PBEsol predicts that CuAu-ordered AsGa₂P has a modulus of rigidity (Hill average) of 45.91 GPa, a Hill-averaged Young's modulus of 115.3 GPa, an elastic constant C11 of 148.2 GPa, an elastic constant C12 of 30.49 GPa, an elastic constant C13 of 57.15 GPa and an elastic constant C33 of 121.3 GPa.

PBEsol predicts that titanium monosilicide (No. 65) (-3% equibiaxial strain in (001)) has a DOS near E_F (about ±0.2 eV) of 0.507 states/eV per atom, an E_strain of 19.14 meV/atom and a mean in-plane stress (negative in compression) of -7.052 GPa.

PBEsol gives Cd₃PbS₂Se₂ (No. 8) (+2% equibiaxial strain in (100)) (remark: doubtful: the gap is so narrow that the bands may be inverted) a CBM effective mass of 0.24 m_e.

PBEsol predicts that AlN₃ScY (No. 156) (+1% equibiaxial strain in (0001)) (remark: without LO-TO splitting) has a highest Γ-point phonon frequency of 648 cm⁻¹.

PBE predicts that Pb₃S₂Se (No. 12) has a calculated smallest direct gap of 0.452 eV.

PBEsol gives GeRu₄Si₃ (No. 146) (-1% equibiaxial strain in (0001)) a lowest optical-branch frequency at the BZ center (negative for an imaginary mode) of 151.6 cm⁻¹.

PBE0 gives C₂SiTi (No. 160) a calculated smallest direct gap of 2.906 eV.

PET-OMAD-S (machine-learned potential) predicts that GaInN₃Sc (No. 8) has an E_f of -0.75 eV/atom.

rigid-ion Morse (force field) gives titanium orthosilicate (No. 65) (+0.5% equibiaxial strain in (001)) a mean atomic volume of 9.4 Å³/atom.

PBE predicts that C₂HfZr (No. 166) (biaxially strained by +2% in the (0001) plane, cell otherwise fixed) has a DOS near E_F (about ±0.2 eV) of 0.145 states/eV per atom, an E_strain of 17.62 meV/atom and a mean in-plane stress (negative in compression) of 10.76 GPa.

PBE predicts that tetragonal tantalum (No. 136) has a DOS near E_F (about ±0.4 eV) of 0.883 states/eV per atom.

LAK gives Bi₂I₂SbV (No. 187) a DOS near E_F (about ±0.2 eV) of 0.487 states/eV per atom, a degree of spin polarisation around E_F of -24.77 % and a highest spin moment of any atom of 2.509 Bohr magnetons.

GW (G₀W₀@PBE) predicts that Ga₅InP₆ (No. 8) has a calculated band gap E_g of 1.85 eV.

PW91 gives a sheet of PtSeTe a calculated smallest direct gap of 1.270 eV.

PBE gives titanium nitride (+0.75% equibiaxial strain in (001)) (remark: without LO-TO splitting) a highest Γ-point phonon frequency of 516 cm⁻¹.

PBE predicts that Al₃NiRu (No. 107) (+2% equibiaxial strain in (110)) has a lattice parameter along the a axis of 3.097 Å, a lattice constant c of 14.33 Å, a calculated density of 5.817 g/cc, an average distance from each atom to its closest neighbor of 2.517 Å, a shortest Ru nearest-neighbour distance of 2.512 Å and a maximum first-shell Ru–neighbour separation r_max of 3.097 Å.

PBE gives CuNbO₃ (No. 12) a min. NN distance for Cu of 1.856 Å.

PBE predicts that LuO₃Y (No. 156) has an E_f of -3.46 eV/atom.

LDA gives AsSSe₂Tl₃ (No. 8) (remark: doubtful: the gap is so narrow that the bands may be inverted) a CBM effective mass of 0.27 m_e.

HSE03 predicts that HfTiV2O8 (Pm) (+2.4% biaxial strain in the (010) plane) has a calculated band gap E_g of 2.17 eV.

r²SCAN+SOC predicts that C40 tantalum digermanide has a DOS near E_F (about ±0.2 eV) of 0.343 states/eV per atom.

PBE predicts that cubic zinc sulfide (+2% equibiaxial strain in (111)) has a mean atomic volume of 20.8 Å³/atom. As measured, unstrained ZnS (F-43m) has a volume of 20.51 Å³/atom (diffraction).

PBE gives CoGeNiSi (No. 99) (keeping the PtNiGeSi lattice) (remark: doubtful) a degree of spin polarisation around E_F of -56.32 %.

LDA predicts that Ge4SSeTe2 (Pm) has a calculated smallest direct gap of 0.292 eV.

MACE-MPA-0 (machine-learned potential) gives FeMnNiPt (No. 47) (-2.4% equibiaxial strain in (001)) an E_strain of 8.852 meV/atom and a mean in-plane stress (negative in compression) of -4.864 GPa.

LDA gives AlBP₂ (No. 12) a DOS near E_F (about ±0.2 eV) of 0.062 states/eV per atom.

r2SCAN predicts that AlGa₃N₅Tl (No. 160) has a mean atomic volume of 12.3 Å³/atom.

LDA gives Ti2GaAl (Cmmm) (+1.5% biaxial strain in the (100) plane) a calculated band gap E_g of 0.00 eV.

PET-OMAD-S+D3(BJ) (machine-learned potential) gives As₂Sb₂Se₃Te₃ (No. 6) (remark: without LO-TO splitting) a highest Γ-point phonon frequency of 226 cm⁻¹.

PBE gives In₃Ru (No. 136) (+1.5% uniaxial deformation along [110]) a calculated band gap E_g of 0.21 eV.

mBJ gives Na₂NbO₆Ta (No. 83) a CBM effective mass of 0.60 m_e.

PBEsol gives NiO₂Sr (No. 63) (ferromagnetic (001) planes stacked antiferromagnetically) a mean atomic volume of 13.7 Å³/atom. As measured, NiO2Sr (Cmcm) has a volume of 14.34 Å³/atom (diffraction).